Computed values

compound  symmetry  case  theory  remark  result  observed
monoclinic titanium molybdenum carbide (TiMo3C4)  C2/m  +1% equibiaxial strain in (001), other strain components zero  GGA-PBE  -  density of states within about 0.2 eV of the Fermi level 0.438 states/eV per atom  -
TaWMo3Cu  R3m  -  GGA-PBEsol  doubtful: it includes the strain energy of another functional's geometry  formation energy 0.18 eV/atom  -
monoclinic ordered In0.5Ga0.5N  Cm  -  GW (G0W0@PBE)  -  calculated smallest direct gap 1.065 eV  In0.5Ga0.5N (alloy, wurtzite, P63mc): band gap = 1.75 eV (film, 295 K, optical absorption)
rhombohedral barium manganese oxide (Ba3Mn2O8)  R-3m  -  r2SCAN+rVV10  -  largest spin moment on one atom 1.674 μB  -
AgSbS2  Pmmm  +2.4% biaxial strain in the (001) plane, other dimensions held  PET-OMat-S (machine-learned potential)  -  energy relative to the unstrained cell 7.624 meV/atom; mean in-plane stress, positive in tension 1.908 GPa  -
rhombohedral Co5Pd intermetallic  R32  -  GGA-PBEsol  -  density of states within about 0.2 eV of the Fermi level 0.882 states/eV per atom; spin polarisation near the Fermi level -67.24 %; largest spin moment on one atom 1.700 μB  -
tetragonal ordered Zr0.5Ti0.5Se2  P-4m2  -  r²SCAN  -  calculated band gap 0.24 eV  -
monoclinic ordered In0.25Ga0.75N  Pm  -  GGA-PBE  -  volume 12.8 Å³/atom  -
CuHf  Pm-3m  -  GGA-PBEsol  -  volume 16.3 Å³/atom  -
orthorhombic WMoIrAg intermetallic  Pmm2  -  LDA  -  longest distance from Mo to its first shell of neighbours 2.819 Å  -
hexagonal titanium nitride (TiN)  P6_3/mmc  -  vdW-DF-cx  -  calculated band gap 0.00 eV  TiN (rock-salt (B1), Fm-3m): band gap = 0 eV (a metal, no gap)
rhombohedral ordered Al0.5In1.5O3  R3  -  GGA-PBEsol  doubtful  hole mass (harmonic mean over directions) 3.120 m_e  -
Cu3Au-type MnZn3  -  FM ordering  GGA-PBE  -  volume 13.8 Å³/atom  MnZn3 (Pm-3m): volume = 14.38 Å³/atom (diffraction)
monoclinic sodium manganese oxide (NaMnO2)  C2/m  at the lattice parameters of NaNiO2  MACE-MPA-0 (machine-learned potential)  without LO-TO splitting  highest zone-center phonon 575 cm-1  -
orthorhombic barium tin oxide (Ba2SnO4)  Pnma  under an applied pressure of 6 GPa  r2SCAN+D3(BJ)  -  volume 17.1 Å³/atom  Ba2SnO4 (I4/mmm) at ambient pressure: volume = 16.17 Å³/atom (diffraction)
trigonal ordered AlSe0.75S0.25  P3m1  -1.5% (0001) biaxial strain  GW (G0W0@PBE)  -  calculated band gap 2.19 eV  -